Q: What does DFT (r2SCAN) give for SrCuTeF [P4/nmm] (uniaxial [100] strain of -2.4%)?
A: The volume per atom is 20.5 Å³/atom.

Task: estimate the DFT (LDA) result for LaAgPb [P6<sub>3</sub>mc] (remark: doubtful: it includes the strain energy of another functional's geometry).
Answer: ΔH<sub>f</sub> -0.54 eV atom⁻¹

Q: What does hybrid DFT (HSE06) give for Pd<sub>5</sub>Ag<sub>2</sub>Cu [I4/mmm]?
A: The volume per atom is 15.2 Å³/atom.

Experiment gives Co2Mn3O8 (orthorhombic, Pmn21) a density of 5.13 g/cm³.
Q: What does DFT (PBEsol) give for Co<sub>2</sub>Mn<sub>3</sub>O<sub>8</sub> [P6<sub>3</sub>mc] (remark: not the ground state)?
A: The crystal density is 5.600 g/cc, the average nearest-neighbour interatomic distance is 1.871 Å, the a-axis length is 5.632 Å, the c-axis lattice parameter is 8.864 Å and the Co–neighbour distance averaged over the 4 closest atoms is 1.888 Å.

Q: What does DFT (PBEsol) give for Ag3Tl2BiO6 [C2/m] (+1.6% biaxial strain in the (100) plane, other dimensions held) (remark: without LO-TO splitting)?
A: The top zone-centre optical mode is 497 cm⁻¹.

Q: What does DFT (PBEsol) give for Na3AgLi2Sb2 [P3m1]?
A: The Voigt–Reuss–Hill shear modulus is 15.99 GPa, the Young's modulus E in the Hill approximation is 40.44 GPa, the frequency of the highest optical mode at Γ in the computed cell is 346.4 cm⁻¹, the VRH Poisson's ratio is 0.265, the isotropic aggregate V<sub>P</sub> is 3.595 km/s and the isotropic aggregate V<sub>S</sub> is 2.033 km/s.

Q: What does HISS give for PbGe<sub>4</sub>C [I-4m2] (pressurized to 3 GPa)?
A: The lowest optical phonon frequency at Γ (imaginary shown as negative) is 37.99 cm⁻¹.

Task: estimate the DFT (r2SCAN) result for YLi<sub>5</sub>F<sub>8</sub> [I-4m2] (remark: doubtful: two programs disagree under PBEsol).
Answer: computed minimum vertical band gap 8.926 eV

Task: estimate the DFT (r2SCAN) result for ScRuRh<sub>2</sub>B [P4/mmm].
Answer: a-axis length 4.071 Å, c-axis lattice parameter 4.130 Å, crystal density 8.800 g/cc and average nearest-neighbour interatomic distance 2.210 Å

Task: estimate the optB88-vdW result for WZrS2Se2 [P3m1].
Answer: volume per atom 22.0 Å³/atom

Q: What does PET-OMAD-S (machine-learned potential) give for Ca<sub>3</sub>Mg [P6<sub>3</sub>/mmc]?
A: The volume per atom is 35.0 Å³/atom.

Experiment gives Bi2Se2Te (R-3m) a highest zone-centre phonon of 159 cm⁻¹ (rhombohedral tetradymite-type, 300 K, polarised micro-Raman).
Task: estimate the PET-OMat-S+D3(BJ) (machine-learned potential) result for skippenite (Bi<sub>2</sub>Se<sub>2</sub>Te) [R-3m] (remark: without LO-TO splitting).
Answer: top zone-centre optical mode 164 cm⁻¹

Task: estimate the PET-OMat-S (machine-learned potential) result for Nb<sub>2</sub>Co<sub>3</sub>Rh<sub>3</sub> [Fmmm].
Answer: isotropic aggregate V<sub>S</sub> 3.558 km/s and θ<sub>D</sub> from elastic constants 492.9 K

In the lab, Au5Sn (R32) shows a volume of 17.88 Å³/atom (diffraction).
Task: estimate the AM05 result for Au<sub>5</sub>Sn [C2].
Answer: volume per atom 17.8 Å³/atom

Task: estimate the PET-MAD-S 1.6 (machine-learned potential) result for NaNCO [R-3].
Answer: volume per atom 17.6 Å³/atom

Q: What does DFT (PBEsol) give for ordered Sn<sub>0.5</sub>Ge<sub>2.5</sub>Nb<sub>2</sub> [R3m]?
A: The lowest optical phonon frequency at Γ (imaginary shown as negative) is 26.75 cm⁻¹.

Task: estimate the DFT (PBEsol) result for CuAl<sub>5</sub> [I4/mcm].
Answer: computed electronic band gap 0.00 eV

Q: What does rVV10+U+SOC give for CeSnO<sub>4</sub> [P4/mmm] ((001) plane strained biaxially by -4.5%)?
A: The lowest optical phonon frequency at Γ (imaginary shown as negative) is -321.8 cm⁻¹.

Q: What does r2SCAN+rVV10 give for AgYPd<sub>2</sub> [P4/mmm]?
A: The N(E) within ~0.2 eV of E<sub>F</sub> is 0.319 states/eV per atom and the average Fermi velocity is 5.626 10⁵ m/s.

Task: estimate the r2SCAN+D3(BJ)-ATM result for BaLa<sub>2</sub>ZnO<sub>5</sub> [I4/mcm].
Answer: average ε<sub>∞</sub> 4.460, long-wavelength refractive index n<sub>∞</sub> averaged over polarisation directions 2.112 and double refraction (n<sub>e</sub> − n<sub>o</sub>) -0.029

Q: What does ωB97X give for Sc2GaN3 [I4/mmm] (+1% biaxial strain in the (001) plane)?
A: The computed electronic band gap is 6.32 eV.

Task: estimate the DFT (r2SCAN) result for BaMgAgBi [F-43m].
Answer: volume per atom 29.9 Å³/atom

Task: estimate the DFT (PBEsol) result for CaSr3S4 [P4/mmm].
Answer: computed electronic band gap 2.24 eV

Q: What does r2SCAN+rVV10 give for VInSbF<sub>6</sub> [P3] ((0001) plane strained biaxially by +2%)?
A: The volume per atom is 16.0 Å³/atom.